TlGaSe2 in Pmn21; hybrid DFT (HSE06); calculated energy gap: 0.85 eV; vs experimental value: TlGaSe2 (C2/c): band gap 1.93 eV (indirect)
GeBiTe3 in R-3, on the lattice of GeSbTe3; HSE12s; calculated energy gap: 0.47 eV
ZnHfN2 in No. 122; PBE0; calculated energy gap: 3.96 eV
RbScMgBr6 in No. 149; N12-SX; calculated energy gap: 4.71 eV
Sr4SnSi2GeO12 in No. 1; hybrid DFT (HSE06); calculated energy gap: 4.54 eV
Ag3In in No. 194; DFT (r2SCAN); calculated energy gap: 0.00 eV
Ca2HfSe4 in No. 139; HSE12; calculated energy gap: 0.77 eV
At2Cl in No. 5; rVV10; calculated energy gap: 0.80 eV
ScVO4 in No. 63; r2SCAN0; calculated energy gap: 5.65 eV; vs experimental value: ScVO4 (I41/amd): optical gap 3.49 eV (77 K, lowest band of the luminescence excitation spectrum)
Cs2CaCdBr6 in No. 225; hybrid DFT (HSE06); calculated energy gap: 4.02 eV
CsGaC2S6 in R-3; hybrid DFT (HSE06); calculated energy gap: 1.46 eV
Ru2Ga2Ge in P-3m1; hybrid DFT (HSE06); calculated energy gap: 0.00 eV
BaPdTe in No. 187; hybrid DFT (HSE06) (remark: doubtful); calculated energy gap: 0.46 eV
YBiOS2 in Ima2; vdW-DF3-opt1; calculated energy gap: 1.45 eV
AlZr in P4/nmm; hybrid DFT (HSE06); calculated energy gap: 0.00 eV; vs experimental value: AlZr (Cmcm): band gap 0 eV (metallic, no gap)
MgZn5Te6 in P3m1, +1.6% biaxial strain in the (10-10) plane, other dimensions held; TPSSh; calculated energy gap: 1.92 eV